Calculated properties

formula	symmetry	functional	atomic volume [Å^3/atom]	experiment
TiS2	P-3m1	DFT-LDA	17.2	volume = 19.14 Å³/atom (diffraction)
Ti2PbSrO6	Imm2, no. 44	SevenNet-0 (machine-learned potential)	12.7	-
WTaS2Se2	P3m1, no. 156	r2SCAN+D3(BJ)	20.0	-
CuPt-ordered AlGaAs2	-	GFN1-xTB (tight binding)	22.8	-